Calculated properties

According to BLYP, orthorhombic RuPtAgAl3 in #38 has a theoretical band gap Eg of 0.00 eV.
According to B3PW91, rhombohedral ordered Zn0.25Hg0.75Se0.25Te0.75 in #160 has a theoretical band gap Eg of 0.73 eV.
Measurements on unstrained BeO (wurtzite, P63mc) find a band gap of 10.6 eV. At the PBE0 level, wurtzite beryllium monoxide in #186 ((11-20) in-plane biaxial strain of +0.75%) shows a theoretical band gap Eg of 10.15 eV.
At the HSE12s level, orthorhombic ordered Ba0.5Ca0.5MgAu2Sn in #21 shows a theoretical band gap Eg of 0.00 eV.
Measurements on unstrained SrBi2O6 (P-31m) find an optical gap of 2.0 eV (diffuse reflectance). According to GGA-PBEsol, SrBi2O6 in P-31m (+3% biaxial strain in the (10-10) plane) has a theoretical band gap Eg of 1.26 eV.
At the r2SCAN+rVV10 level, orthorhombic TiCuAl4 in #38 shows a theoretical band gap Eg of 0.00 eV.
According to HSEsol, B2 PdAl in #221 (strained +3.38% in shear between [110] and [001]) has a theoretical band gap Eg of 0.00 eV.
According to HISS, CdAl4P4Te in R3m (-1% uniaxial strain along [11-20]) has a theoretical band gap Eg of 0.94 eV.
According to GGA-PBEsol, orthorhombic Nb2CSi in #25 has a theoretical band gap Eg of 0.00 eV.
Experiment gives BaSnO3 (cubic perovskite, Pm-3m) a band gap of 2.95 eV (single crystal, optical transmission). According to HSE, orthorhombic barium metastannate in #63 has a theoretical band gap Eg of 3.81 eV.
According to HISS, tetragonal ordered Ge0.5Sn0.5TaC in #119 has a theoretical band gap Eg of 0.00 eV.
At the GLLB-SC level, SnB2TiS6 in R-3 (+1% biaxial strain in the (0001) plane, other dimensions held) shows a theoretical band gap Eg of 1.02 eV.